Computed values

Compound; Symmetry; System; Method; Remark; Result; expt.
PdAu4Sn; C2/m; +2.25% biaxial strain parallel to (010); DFT (PBEsol); without LO-TO splitting; highest phonon wavenumber at q = 0 (without LO–TO splitting) 143 1/cm; -
Ag2ZnCl4; I-4; -; HSE06 hybrid DFT; -; volume 28.0 Å^3/atom; -
Sn3Ge5; Pmm2; -; DFT (PBEsol); -; minimum optical phonon frequency ω_min at the Γ point (imaginary modes negative) 42.42 1/cm; -
SbF3; Ama2; at 1 GPa; GW (G0W0 from PBEsol); -; calculated direct band gap 7.263 eV; -
Na2HgSiS4; I-42m; uniaxial strain ∥ [110]: -1.5%; DFT-LDA; -; volume 23.0 Å^3/atom; -
Ni2Ge; P63/mmc; -1% biaxial strain parallel to (0001); HSE06 hybrid DFT; without LO-TO splitting; highest phonon wavenumber at q = 0 (without LO–TO splitting) 315 1/cm; -
Cs2KOI; P4/mmm; -; SevenNet-l3i5 (machine-learned potential); -; volume 38.9 Å^3/atom; -
Mo2BSn; P63/mmc; -; r2SCAN meta-GGA; -; calculated E_gap 0.00 eV; -
FeVO4; F222; -; r2SCAN+rVV10; -; net magnetic moment μ 0.00 Bohr magnetons per atom; -
Ti3Mo3AgCu; R3; -; N12; -; mean density of states in a window of roughly ±0.2 eV centred on E_F 1.099 states/eV per atom; -
TaMoSi2; Pmm2; -; DFT (PBEsol); -; "mean density of states in a window of roughly ±0.2 eV centred on E_F 0.548 states/eV per atom; mean magnitude of the group velocity on the Fermi surface 4.770 10⁵ m/s; G_H 49.99 GPa; Hill-averaged Young's modulus 138.5 GPa; isotropically averaged Drude plasma energy 5.178 eV; ρ × λ (directional average) 10.26 10⁻¹⁶ Ω m²"; -
Hg4Cd3Se2Te5; R3m; lattice fixed to that of Hg4Zn3Se2Te5; DFT (PBEsol); without LO-TO splitting; highest phonon wavenumber at q = 0 (without LO–TO splitting) 200 1/cm; -
CrO2; Fm-3m; on the lattice of WO2; r2SCAN meta-GGA; without LO-TO splitting; highest phonon wavenumber at q = 0 (without LO–TO splitting) 508 1/cm; unstrained CrO2 (P42/mnm): highest zone-centre phonon 682 cm⁻¹ (polarized Raman spectroscopy)
delafossite AgInO2; R-3m; -2% uniaxial strain along [11-20]; PET-OMat-S+D3(BJ) (machine-learned potential); -; minimum optical phonon frequency ω_min at the Γ point (imaginary modes negative) 76.64 1/cm; -
Li2AgAsS4; I-42m; -; PET-OMat-S (machine-learned potential); -; bulk elastic modulus 36 GPa; -
Ga2S3; Imm2; -; PET-OMAD-S (machine-learned potential); -; volume 21.3 Å^3/atom; Ga2S3 (Cc): volume 21.34 Å³/atom (294 K, diffraction)